DFT results

ZrGeO₄ (zirconium orthogermanate) (space group Cmmm) by HSEsol → calculated direct gap Eg,dir 2.838 eV
ordered Ga₀.₅Al₀.₅Sb₀.₇₅As₀.₂₅ (space group C2) by DFT-PBE → effective mass of electrons 0.03 m₀
TiNbAl6 (space group Cmmm), -1.5% uniaxial strain along [100], other dimensions held by PET-OMat-S (machine-learned potential) → lowest zone-center optical phonon frequency (negative if imaginary) 151.2 cm⁻¹
ordered WS₁.₅Te₀.₅ (space group Pmc2₁), -3.6% uniaxial strain along [100] by HSE06@PBE → calculated band gap 1.26 eV
cesium hexaiodostannate(IV) double perovskite by r²SCAN+D3(BJ)-ATM → cell volume per atom 44.6 A^3/atom; vs experimental value: volume = 43.67 Å³/atom (293 K, diffraction)
rock-salt germanium(II) sulfide by PET-OMat-S (machine-learned potential) → cell volume per atom 20.1 A^3/atom; vs experimental value: GeS (Pnma): volume = 20.48 Å³/atom (diffraction)
ZnNaP (space group P4/nmm), -1.5% uniaxial strain along [001] by PET-OMAD-S (machine-learned potential) → strain energy per atom 0.843 meV per atom, σ (uniaxial, tension positive) -1.028 GPa
Al₃GaSc₂N₆ (space group Cm) by DFT-PBEsol → calculated band gap 1.47 eV
Zn2GaAl3O8 (space group R-3m) by SevenNet-0 (machine-learned potential) → C44 70.27 GPa, ν_VRH 0.302, vL (polycrystal) 7.764 km/s, transverse sound velocity vt of the polycrystalline aggregate 4.132 km/s, Debye temperature from elastic constants 637.6 K
AlTlNi₆N₂ (space group P4/mmm), +2.25% biaxial strain in the (001) plane by MACE-MPA-0 (machine-learned potential) → cell volume per atom 11.6 A^3/atom
MoNbS₄ (space group P6̄m2), +0.5% uniaxial strain along [11-20] by PBE+D3(BJ) → cell volume per atom 18.0 A^3/atom
InGa3SeS3 (space group P3m1), +1.6% biaxial strain in the (0001) plane by r²SCAN+D3(BJ) → calculated direct gap Eg,dir 1.217 eV
Hf₂PbSnO₆ (space group Amm2) by SevenNet-l3i5 (machine-learned potential) → formation energy per atom -2.55 eV/atom
InCsCl₂ (space group Cmcm), on the lattice of CsNaCl2 by DFT (LDA) → effective mass of electrons 0.70 m₀
ordered Mg₀.₅Zn₀.₅O (space group Cm), at 6 GPa by DFT-PBEsol (remark: without LO-TO splitting) → highest phonon wavenumber at q = 0 (without LO–TO splitting) 584 cm⁻¹
ordered PdGe₀.₁₂₅Si₀.₈₇₅ (space group Cm), on the lattice of Ni8GeSi7 by DFT-r2SCAN → mean density of states in a window of roughly ±0.4 eV centred on EF 0.196 states/eV per atom
NiNaKF₄ (space group Fmm2), -1.5% biaxial strain in the (001) plane, other dimensions held by DFT-PBE → net magnetic moment μ 0.00 μ_B/atom
HfSi₂O₆ (space group C222) by DFT-PBEsol → mass density 3.599 g/cm³, mean NN distance 1.656 Å, lattice parameter a 5.186 Å, length of lattice vector b 9.834 Å, lattice parameter c 5.983 Å, average Hf-site bond length (4 nearest neighbors) 1.932 Å
ordered In₀.₅Ga₀.₅S (space group Pmn2₁) by DFT (LDA) → cell volume per atom 20.8 A^3/atom
InAuK₂I₆ (space group P4/mmm) by r²SCAN+rVV10 (remark: doubtful) → mean density of states in a window of roughly ±0.2 eV centred on EF 0.102 states/eV per atom
CoI₂ (cobalt diiodide) (space group P3̄m1), at 2 GPa by LDA (VWN) → net magnetic moment μ 0.33 μ_B/atom
La2PbSnS6 (space group P21/c), -1.2% uniaxial strain along [100] by RPBE → calculated band gap 0.00 eV
Bi₂Ag₃PSe₆ (space group P3̄m1) by DFT-r2SCAN → cell volume per atom 23.2 A^3/atom
wurtzite manganous oxide, spins alternating (11-20) planes by LAK → maximum atom-resolved spin moment 4.284 μB; vs experimental value: MnO (rock-salt, Fm-3m): ordered moment = 4.7 μB (for Mn)
SnSi₁₁ (space group P4̄m2) by GW (G0W0@PBE) → calculated direct gap Eg,dir 0.795 eV
ordered Hg₀.₅Cd₀.₅S₀.₅Te₀.₅ (space group P3m1) by Stillinger-Weber (force field) → cell volume per atom 29.0 A^3/atom
ordered Sc₀.₂₅In₀.₂₅Al₀.₅N (space group P2/m) by DFT-PBE → cell volume per atom 10.3 A^3/atom
ferruccite (sodium fluoborate) by DFT-r2SCAN → effective mass of electrons 0.63 m₀
TiLaGe (space group P4/nmm), on the lattice of YTiGe by DFT-PBEsol → mean NN distance 2.754 Å, average La-site bond length (9 nearest neighbors) 3.206 Å
α-lithium metaborate by CHGNet 0.3.0 (machine-learned potential) → cell volume per atom 9.9 A^3/atom; vs experimental value: volume = 9.26 Å³/atom (diffraction)
Sn₅SiGe₆ (space group P3m1), -3% biaxial strain in the (11-20) plane, other dimensions held by DFT (LDA) → average in-plane stress (σxx + σyy)/2 (tensile > 0) -4.995 GPa
GeZr₂O₆ (space group C2), +1.5% uniaxial strain along [001] by DFT-PBE → cell volume per atom 21.8 A^3/atom